Compound; Symmetry; Case; Functional; Remark; Result; experimental value
zinc-blende CdS; F-43m; -; G0W0@r2SCAN, before the exciton; -; calculated G0W0 band gap without excitonic effects 2.36 eV; -
ZnSn(BO3)2; R-3; -; r²SCAN; -; "modulus of rigidity 77 GPa; Young's modulus of elasticity 202 GPa"; -
Ta4Fe3; P6/mmm; -; r²SCAN; -; "r2SCAN saturation magnetization μ_0M_s 0.54 T; self-consistent anisotropy field Ba at the r2SCAN level -10.8 T; self-consistent r2SCAN energy-product limit 0 kJ/m³; dimensionless magnetic hardness calculated self-consistently with r²SCAN 0.00"; -
Sr3(AsO4)2; R-3m; -; r²SCAN; -; net spin moment 0.00 μB/atom; -
ZrFe4As2; P4_2/mnm; -; r²SCAN; -; net spin moment 1.41 μB/atom; -
Gd2Ge2O7; P1; -; r²SCAN; -; "theoretical density 6.63 g/cm^3; formation energy with respect to competing phases 8 meV per atom; cohesive energy of the solid 6.02 eV/atom"; Gd2Ge2O7 (phase not stated): density = 6.7 g/cm³
Ag2BeGeS4; I-4; -; HSE06; -; calculated electronic band gap 2.66 eV; -
TaNbC2; R-3m; -; the RPA on the volume (on r2SCAN's orbitals); -; volume in the random-phase approximation 11.08 Å^3/atom; -
SrV2H6; P6/mmm; -; derived from the RPA on formation and cohesion (on r2SCAN's orbitals); -; E_form(RPA) normalised by the number of H atoms -0.407 eV; -
nickelphosphide (Ni3P); -; -; the RPA on the bulk modulus (on r2SCAN's orbitals); -; B0 (RPA) 203 GPa; bulk modulus = 195 GPa (schreibersite, 298 K, isothermal, third-order Birch-Murnaghan fit, powder and single-crystal data, synchrotron XRD compression)
Rb2HgSnS4; C2; -; r2SCAN+rVV10; -; V/N 29.0 Å^3/atom; -
Cd4ZnS5; R3m; -; r2SCAN+rVV10; -; B0 65 GPa; -
YAl3N4; P-43m; (210) face; r²SCAN; perhaps lowered by a distortion; surface energy γ 1.81 J m⁻²; -
PuNi3-type YNi3; -; -; r²SCAN; -; V/N 14.1 Å^3/atom; volume = 14.57 Å³/atom (diffraction)
Ba6N3Br2F; C2/m; -; derived from diffusion Monte Carlo on cohesion (with LDA's fixed nodes) and from the RPA on formation and cohesion (on r2SCAN's orbitals); -; amount by which the random phase approximation underestimates the cohesive energy 0.08 eV/atom; -
CaB2C2; I4/mcm; -; AFQMC on cohesion (with the RPA's size correction); -; "auxiliary-field QMC cohesive energy E_coh 6.157 eV/atom; relative correlation contribution to the cohesive energy 27 %"; -
Cr3AlC2; P6_3/mmc; -; r²SCAN; -; formation energy from the elements -0.06 eV/atom; -
Hf3ZrO8; P1; (001) surface; r²SCAN; -; surface energy γ 1.65 J m⁻²; -
Tc3P; I-42m; -; r2SCAN+DMFT at 600 K with a fixed double counting, paramagnetic; -; "PM-state E_gap (DMFT) 0.0 eV; effective mass enhancement from dynamical mean-field theory 1.15; γ_DMFT per f.u. 6.6 mJ/(mol K²); highest DMFT-calculated instantaneous local moment along the quantization axis 1.73 μB; DMFT long-time local moment along one axis in the paramagnetic state, maximum over sites 0.11 μB"; -
K2SrCd2O4; C2/m; -; r²SCAN; -; "theoretical density 4.49 g/cm^3; formation energy with respect to competing phases -6 meV per atom; cohesive energy of the solid 3.56 eV/atom"; -
rhombohedral perovskite BiAlO3; -; -; r²SCAN; with spin-orbit coupling; formation energy with respect to competing phases 61 meV per atom; -
CaHgSe2; Pmn2_1; -; r2SCAN+rVV10; -; "theoretical density 5.22 g/cm^3; formation energy with respect to competing phases 212 meV per atom; cohesive energy of the solid 3.17 eV/atom"; -
ZrTi2N; C2/m; double counting: fixed, bands: r2scan, kelvin: 600; r2SCAN+DMFT at 600 K with a fixed double counting, paramagnetic; -; "PM-state E_gap (DMFT) 0.0 eV; effective mass enhancement from dynamical mean-field theory 1.12; γ_DMFT per f.u. 8.9 mJ/(mol K²); long-time local moment from DMFT 0.13 μB; DMFT local moment μ_loc (instantaneous) 1.548 μB"; -
LiFe3Ni12; P4/mmm; -; r²SCAN; the crystal is unstable; negative of the reaction energy (−ΔEr) with solid S 4.906 eV per S atom; -
δ-YH2; -; (331) face; r²SCAN; -; work function 2.03 eV; -
LiBaP3O9·3H2O; P-1; start: r²SCAN; G0W0@r2SCAN; -; "lowest direct QP gap from one-shot GW starting from r2SCAN 9.27 eV; Eg,dir − Eg (G0W0 on r2SCAN) 0.02 eV"; -
Na2ZrTeO6; R-3; -; HSE06; -; V/N 12.0 Å^3/atom; -
olivine Mn2GeS4; -; -; r²SCAN; -; "max. atomic moment 4.34 μB; saturation magnetisation μ_0M_s 0.00 T; energy of the lowest non-ferromagnetic order relative to the ferromagnetic state -65 meV per magnetic atom"; ordered moment = 4.7 μB (orthorhombic, for Mn, 4.2 K)
SnSb2Te3; P3m1; -; r2SCAN+rVV10; -; B0 37 GPa; -
K2ZrO3; Pnma; -; HSE06; -; calculated electronic band gap 5.29 eV; -
Fe3GaSn2; P6/mmm; -; r²SCAN; -; "theoretical density 7.66 g/cm^3; formation energy with respect to competing phases 86 meV per atom; cohesive energy of the solid 3.89 eV/atom; electronic density of states at the Fermi level N(EF) 0.31 per eV per atom"; -
CrOF3; P4_1; -; r2SCAN+U; -; formation energy from the elements -2.27 eV/atom; -